DFT results

Crystal  Space group  System  lab value  Method  Remark  Volume [Å³ per atom]
ordered Cd0.25Zn0.5Hg0.25S  I-4  -  -  PET-MAD-S 1.6 (machine-learned potential)  -  22.4
Ba6Ni5O15  R32  +1% biaxial strain in the (10-10) plane  -  PET-OMat-S (machine-learned potential)  -  14.6
15R-CSi  -  uniaxial strain ε = +0.8% along [1-100]  unstrained CSi (P3m1): volume 10.35 Å³/atom (diffraction)  r²SCAN  -  10.4
Ag5F4I  I4/m  +0.75% biaxial strain in the (001) plane  -  PET-MAD-S 1.6 (machine-learned potential)  -  17.5
HfS4Sn  C2/m  -  -  rev-vdW-DF2  -  23.0
In8N2AsP3Sb2  C2  -  -  SevenNet-0 (machine-learned potential)  -  26.1
MgPbSn2Te4  P2/m  -  -  r²SCAN  -  31.7
AsS2  C2/m  +2% uniaxial strain along [010]  -  rev-vdW-DF2  -  23.1
Cu8Ta  I4/mmm  -  -  GGA-PBEsol  -  12.3
ordered Hf0.5Ti1.5N  P4mm  uniaxial strain ε = +1.5% along [001]  -  HSE  -  13.0
TiCoPtAl  P4222  -  -  GGA-PBEsol  -  13.5
Y3O2  R-3m  -  -  GGA-PBEsol  -  17.3
quaternary Heusler CoCrFeGe  F-43m  under biaxial strain of +0.8% in the (001) plane  -  r²SCAN+rVV10  -  11.3
ordered Ga0.5Al0.5P0.5As0.5  P3m1  -  -  WC  -  21.9
IrO12Y6  R-3  uniaxial strain ε = +4.5% along [0001]  -  r²SCAN  -  13.8
C10H6B2F4N4  C2/m  under an applied pressure of 6 GPa  C10H6B2F4N4 (C2/m) at ambient pressure: volume 11.02 Å³/atom (295 K, diffraction)  rVV10  -  8.6
Cu2O4Zn  Fd-3m  -  -  r²SCAN  -  10.1
CoCuNi2Sn4  P3m1  -  -  LDA  -  16.5
V3SnGe5  C2  -  -  HSE  -  15.0
CrIrMn2  Fm-3m  -  -  PET-OMat-S (machine-learned potential)  -  13.4
MnRuSi2  P21  -  -  GGA-PBEsol  -  12.1
CoNiRuV  Pmmm  -  -  GGA-PBEsol  -  11.5
Ca5Bi2O2  P4/mmm  -  -  GGA-PBEsol  -  23.6
S4SeTi  P2/m  under biaxial strain of -3.6% in the (100) plane  -  LDA  doubtful: it relaxed to a cell whose proportions differ from the given one's by over 8%  17.9
C6H8Al2O4  P-1  -1% uniaxial strain along [001]  -  rVV10  -  9.8
OZr3  P6_322  under biaxial strain of -1% in the (0001) plane  unstrained OZr3 (R-3c): volume 17.83 Å³/atom (diffraction)  r²SCAN  -  17.7
NbSSe7W3  P3m1  under an applied pressure of 4.5 GPa  -  GFN1-xTB (tight binding)  -  17.1
CoFe6  R-3m  -  -  GGA-PBEsol  -  10.9
MgPdAu6  I4/mmm  -1.6% biaxial strain in the (001) plane  -  EAM (force field)  -  16.9
CSi4  Imm2  -  -  GGA-PBEsol  -  15.4
MoReSe6Ti  P3m1  -  -  rVV10  -  21.6
Yb2AgAuIn4  Amm2  -1.5% uniaxial strain along [010]  -  MACE-MPA-0 (machine-learned potential)  -  24.3